Simulation summary

According to SevenNet-0 (machine-learned potential), AgNiF4 (Cmmm) has a polycrystalline shear modulus in the Voigt-Reuss-Hill approximation of 11.85 GPa and a Young's modulus (Voigt–Reuss–Hill average) of 33.62 GPa.
At the AM05 level, a sheet of RuFeCl6 (remark: doubtful) shows a workfunction of 6.07 eV.
According to r2SCAN+rVV10, monoclinic Cu<sub>7</sub>TlO<sub>4</sub> (P2/m, no. 10) (remark: doubtful) has a harmonic mean of the directional hole effective masses of 1.238 m0.
At the DFT-LDA level, α-GeTe (R3m) shows a lowest q = 0 optical phonon frequency ν<sub>opt</sub> (minus sign if imaginary) of 72.11 cm-1.
At the GGA-PBEsol level, rhombohedral SnCo<sub>3</sub>PtS<sub>2</sub> (R-3m, no. 166) (uniaxial [0001] strain of +1.6%) (remark: doubtful) shows a density of electronic states g(E) within roughly 0.2 eV on either side of the Fermi level of 0.804 states/eV per atom and a DOS spin polarization near E<sub>F</sub> of -7.90 %.
At the GGA-PBEsol level, cubic potassium aluminate (Fd-3m, no. 227) shows a calculated electronic band gap of 2.93 eV.
At the GGA-PBEsol level, B2 iron monoaluminide (under biaxial strain of +2% in the (110) plane) shows a mass per unit volume of 5.803 g/cm³, a ⟨d<sub>NN</sub>⟩ of 2.463 Å, a shortest center-to-vertex distance in the Al coordination polyhedron of 2.463 Å and a d<sub>max</sub> from Al to its first coordination shell of 2.513 Å. In experiments on unstrained FeAl (Pm-3m), the density is 5.6 g/cm³.
At the HSE06 hybrid DFT level, trigonal Mn2AsBr (P3m1) (remark: doubtful: differences from other cells or methods may come from unequal k-meshes, smearings or other settings) shows a highest spin magnetic moment among all atomic sites of 4.155 μB.
According to GGA-PBE, tetragonal TiBa<sub>3</sub>O<sub>5</sub> (I4/mcm, no. 140) (under biaxial strain of +1% in the (110) plane) has a volume of 18.5 A^3/atom.
At the GGA-PBE level, TiSi2O6 (C222) shows a calculated lowest direct bandgap of 4.104 eV.
According to DFT-LDA, hexagonal Ga<sub>2</sub>SbCl (P-6m2, no. 187) (at p = 0.5 GPa) has a volume of 25.2 A^3/atom.
According to rSCAN, orthorhombic NbTi<sub>4</sub>N<sub>5</sub> (Immm, no. 71) has a density of electronic states g(E) within roughly 0.2 eV on either side of the Fermi level of 0.425 states/eV per atom.
At the rev-vdW-DF2 level, monoclinic Sn<sub>3</sub>GeO<sub>4</sub> (Cm, no. 8) shows a volume of 17.2 A^3/atom.
According to BLYP, orthorhombic magnesium dititanate (Cmc2<sub>1</sub>, no. 36) has a ΔE<sub>f</sub> of -3.23 eV atom⁻¹. As measured, MgTi2O5 (Cmcm) has a formation enthalpy of -2509 kJ/mol, or -3.251 eV/atom (298 K, NIST-JANAF thermochemical tables).
At the DFT-LDA level, rhombohedral Sn<sub>5</sub>C<sub>4</sub>Ge (R3m, no. 160) shows a ΔE<sub>f</sub> of 0.84 eV atom⁻¹.
At the r2SCAN meta-GGA level, rhombohedral Al<sub>2</sub>PAs (R3m, no. 160) shows a B<sub>0</sub> of 83 GPa.
At the GW (G0W0 from PBE) level, perovskite barium tin oxide shows a calculated lowest direct bandgap of 2.603 eV. Measurements on it find a smallest direct gap of 3.57 eV (cubic perovskite, single crystal, 300 K, STEM-EELS).
According to r2SCAN meta-GGA, orthorhombic aluminium niobate (Pbcn, no. 60) (under biaxial strain of -2.4% in the (001) plane) has a static dielectric constant of 68.8. Measurements on unstrained AlNbO4 (C2/m) find a static permittivity of 12 (ceramic, at microwave frequency).
According to GGA-PBEsol, cubic AlCu (Fd-3m, no. 227) (remark: without LO-TO splitting) has a maximum zone-center phonon frequency (no LO-TO splitting) of 328 cm-1.
According to GGA-PBEsol, monoclinic MnIr (C2/m, no. 12) (under biaxial strain of -0.75% in the (001) plane) has a d<sub>max</sub> from Ir to its first coordination shell of 2.663 Å and a strain along the (001) plane normal of 0.282 %.
At the GGA-PBEsol level, orthorhombic ReTaSi (Ima2, no. 46) (under biaxial strain of +0.5% in the (100) plane) shows a density of electronic states g(E) within roughly 0.4 eV on either side of the Fermi level of 0.481 states/eV per atom, an E(ε) − E(0) of 0.794 meV atom⁻¹ and an average in-plane stress (tensile positive) of 1.598 GPa.
According to MACE-MPA-0 (machine-learned potential), willemite-II silicon nitride (I-43d, no. 220) (ε<sub>biax</sub> = +3% in the (111) plane, all other strains zero) has an E(ε) − E(0) of 33.63 meV atom⁻¹ and an average in-plane stress (tensile positive) of 17.18 GPa.
According to rev-vdW-DF2, tetragonal Cu2CdPbS4 (P4mm) has a volume of 21.4 A^3/atom.
At the GGA-PBEsol level, MoGeSi (I4mm) (+1% biaxial strain in the (001) plane) shows an E(ε) − E(0) of 3.748 meV atom⁻¹ and an average in-plane stress (tensile positive) of 4.318 GPa.
According to GGA-PBEsol, cubic Co<sub>2</sub>Zr (Fd-3m, no. 227) has a volume of 13.2 A^3/atom. In experiments on it, the volume is 13.89 Å³/atom (diffraction).
According to GW (G0W0 from PBE), MgZnHfSnO6 (R3) (+2.4% uniaxial strain along [0001]) has a calculated lowest direct bandgap of 4.949 eV.
According to GGA-PBEsol, cubic Mg<sub>2</sub>Pt (Fm-3m, no. 225) has a ΔE<sub>f</sub> of -0.50 eV atom⁻¹. As measured, Mg2Pt (I4/mcm) has a formation enthalpy of -196 kJ/mol (at 298 K, by solution calorimetry).
At the TPSS level, tetragonal ThAsTe (P4/nmm, no. 129) (remark: doubtful: it includes the strain energy of another functional's geometry) shows a ΔE<sub>f</sub> of -1.24 eV atom⁻¹.
At the r2SCAN meta-GGA level, monoclinic Ni<sub>2</sub>Pd<sub>2</sub>SiGe<sub>3</sub> (Pm, no. 6) (uniaxial [100] strain of -1.5%) shows a unit-cell parameter a of 5.402 Å, a length of lattice vector b of 3.509 Å, a c of 6.062 Å, a mass per unit volume of 8.328 g/cm³, a ⟨d<sub>NN</sub>⟩ of 2.376 Å and a shortest center-to-vertex distance in the Si coordination polyhedron of 2.365 Å.
According to GGA-PBEsol, tetragonal V<sub>4</sub>RuCo (P4/mmm, no. 123) has a mass per unit volume of 6.867 g/cm³, a ⟨d<sub>NN</sub>⟩ of 2.404 Å, a unit-cell parameter a of 3.938 Å, a c of 5.672 Å and an average V-site bond length (9 nearest neighbors) of 2.618 Å.
According to HSE06@PBE, Ga4TeSe2S (P3m1) has a calculated electronic band gap of 0.94 eV.
According to EAM (force field), L10 NiPt (P4/mmm) has a volume of 12.6 A^3/atom.